Calculated properties

Formula & Space group & System & Theory & Result & lab value \\
\hline
Cs$_3$ZnCl$_5$ & I4/mcm, tetragonal & +1.5% [110] uniaxial strain & DFT (PBEsol) & lattice constant a 9.200 Å; lattice constant c 14.25 Å; density 3.533 g/cm³; mean distance to the nearest neighbour 2.781 Å; shortest distance from Zn to its first shell of neighbours 2.254 Å; longest distance from Zn to its first shell of neighbours 2.256 Å & unstrained Cs3ZnCl5 (I4/mcm): a = 9.242, c = 14.493 Å (292 K, diffraction) \\
CdHgTe$_2$ & P3m1, trigonal & (0001) in-plane biaxial strain of +0.5% & DFT (PBEsol) & lattice constant a 4.619 Å; lattice constant c 7.504 Å; density 6.805 g/cm³; mean distance to the nearest neighbour 2.823 Å; shortest distance from Cd to its first shell of neighbours 2.820 Å; longest distance from Cd to its first shell of neighbours 2.825 Å & - \\
Hf1 O6 Ru1 Sr2 & #12 & - & DFT (PBE) & lattice constant a 9.868 Å; lattice constant b 5.702 Å; lattice constant c 5.742 Å; density 6.946 g/cm³; mean distance to the nearest neighbour 2.122 Å; β of the conventional cell 125.4 ° & - \\
anti-CdI2-type Ta$_2$C & - & (0001) in-plane biaxial strain of -2.4% & DFT (PBEsol) & lattice constant a 3.023 Å; lattice constant c 4.995 Å; density 15.71 g/cm³; mean distance to the nearest neighbour 2.158 Å; shortest distance from C to its first shell of neighbours 2.158 Å; longest distance from C to its first shell of neighbours 2.158 Å & unstrained Ta2C (P-3m1): a = 3.097, c = 4.94 Å, density 15.1 g/cm³ (298 K) \\